| Compound | Space group | Case | Theory | Result | expt. |
|---|---|---|---|---|---|
| (112)-oriented Be1 Cd1 S4 Si1 surface | I-4, tetragonal | - | r2SCAN+rVV10 | surface formation energy 0.72 J m-2 | - |
| Ba6 Ge14 O54 Pb1 Si9 | Pm, monoclinic | - | r²SCAN | density 4.55 g/cm3; energy relative to the most stable decomposition products 27 meV/atom; crystal binding energy relative to isolated atoms 5.54 eV/atom | - |
| Ga9 Pt2 Y3 | Immm, orthorhombic | - | r²SCAN | compression modulus 99 GPa | - |
| Y2GaSn | P21/m | (20-1) surface | GGA-PBEsol | work function Φ 3.41 eV | - |
| NbO(PO4) | P212121 | - | r2SCAN+rVV10 | density 3.45 g/cm3; energy relative to the most stable decomposition products 17 meV/atom; crystal binding energy relative to isolated atoms 6.20 eV/atom | - |
| ATO-type aluminum orthophosphate | - | - | HSE | formation energy -2.78 eV/atom | AlPO4 (phase not stated): formation enthalpy = -1733.8 kJ/mol (single crystal, 298 K) |
| Ir2 Zn1 Zr1 | Fm-3m, cubic | - | r²SCAN | magnetic moment 0.00 μ_B/atom | - |
| Ca2 Mn1 O6 Ti1 | P21/c, monoclinic | - | HSE | calculated electronic band gap 3.20 eV | - |
| Tl2Ir2O7 | Fd-3m | - | r²SCAN | shear modulus 87 GPa; Young's modulus (Y) 225 GPa | - |
| AgMg3Pd(PO4)3 | C2/c | - | r2SCAN+rVV10 | compression modulus 130 GPa | - |
| ScMo2In2C2 | P63/mmc | (0001) surface | RPBE | carbon adsorption energy calculated with the RPBE functional 4.11 eV; oxygen adsorption energy calculated with the RPBE functional 0.26 eV; RPBE adsorption energy difference E_ads(C) − E_ads(O) 3.85 eV | - |
| BaAu | Cmcm | - | r²SCAN | formation energy -0.79 eV/atom | - |
| Cu3 K1 Sr2 Th1 Zn1 | P3m1, trigonal | - | r2SCAN+rVV10 | calculated electronic band gap 0.00 eV | - |
| B12 C2 Mg1 | Imma, orthorhombic | interstitial hydrogen (H_i) | r²SCAN | binding energy of a single interstitial H atom -1.12 eV; V(host + one H atom) − V(host) 9.3 Å3; change in total magnetic moment of the cell on adding one H atom 0.99 μB | - |
| Ag23 As7 B1 In1 S32 | Cm, monoclinic | - | HSE | density 4.75 g/cm3; energy relative to the most stable decomposition products 22 meV/atom | - |
| low-temperature monoclinic barium bismuthate | P21/c, monoclinic | - | r2SCAN+U | average volume per atom 16.6 Å3/atom | volume = 16.36 Å³/atom (diffraction) |
| (001)-oriented Cu2 Mg13 O16 surface | C2/m, monoclinic | - | r2SCAN+U+rVV10 | ionization energy 7.31 eV | - |
| Bi1 Gd1 O18 P1 V5 | P1, triclinic | - | r²SCAN | formation energy -2.52 eV/atom | - |
| (100)-oriented O9 Ta2 Ti2 surface | C2/c, monoclinic | - | r²SCAN | surface formation energy 1.13 J m-2 | - |
| V4Mo3Tc | I4/mmm | (100) surface | r²SCAN | work function Φ 4.64 eV | - |
| Ta3Ir12Ge2 | Amm2 | - | r²SCAN | shear modulus 155 GPa; Young's modulus (Y) 393 GPa | - |
| Ca1 O4 Sb2 | P42/mbc, tetragonal | - | r²SCAN | compression modulus 40 GPa | - |
| Bi12 O20 Ru1 | I23, cubic | - | r²SCAN | formation energy -1.23 eV/atom | - |
| tellurium dioxide | Pbcn, orthorhombic | - | r2SCAN+rVV10 | shear modulus 16 GPa; Young's modulus (Y) 42 GPa | TeO2 (amorphous): Young's modulus = 50.7 GPa (298 K, ultrasonic); TeO2 (tetragonal, P41212): shear modulus = 20.15 GPa (298 K, Hill average from single-crystal constants, ultrasonic pulse) |